According to PET-OMAD-S (machine-learned potential), HfO₂ (No. 137) (-2.4% (001) biaxial strain) has a volume of 10.5 Å^3/atom. As measured, unstrained HfO2 (P21/c) has a volume of 11.53 Å³/atom (diffraction).

According to r2SCAN, Cu₂MgIn₂Se₅ (No. 8) has a volume of 24.9 Å^3/atom.

According to LDA, LiO₄Cl (No. 121) has a volume of 10.6 Å^3/atom. Measurements on LiO4Cl (Pnma) find a volume of 12.05 Å³/atom (diffraction).

According to LDA, ZrIrAuAl (No. 216) has a volume of 16.5 Å^3/atom.

According to TM, SrO2 (Cmcm) (+0.75% uniaxial strain along [001]) (remark: doubtful: it relaxed to a cell whose proportions differ from the given one's by over 8%) has a volume of 17.2 Å^3/atom. In experiments on unstrained SrO2 (I4/mmm), the volume is 13.76 Å³/atom (diffraction).

At the AM05 level, Ti₂TaW₃ (No. 65) shows a volume of 15.8 Å^3/atom.

At the HISS+SOC level, ScHfRuPt (F-43m) shows a volume of 17.1 Å^3/atom.

At the rMS-RPBEl level, L10 AuCu (No. 123) (uniaxial strain ∥ [100]: +2%) shows a volume of 14.4 Å^3/atom. In the lab, unstrained AuCu (P4/mmm) shows a volume of 14.39 Å³/atom (diffraction).

At the SevenNet-l3i5 (machine-learned potential) level, Ba₂Mg₂TeSe₃ (No. 6) shows a volume of 30.4 Å^3/atom.

According to PBEsol, W2CuPt (Pmmm) has a volume of 14.4 Å^3/atom.

At the Stillinger-Weber (force field) level, Cd7Se5Te2 (R3m) shows a volume of 29.4 Å^3/atom.

At the r2SCAN+rVV10 level, α-Ti (P63/mmc) (-1% uniaxial strain along [11-20]) shows a volume of 17.1 Å^3/atom. Experimentally, unstrained Ti (P63/mmc) has a volume of 17.66 Å³/atom (diffraction).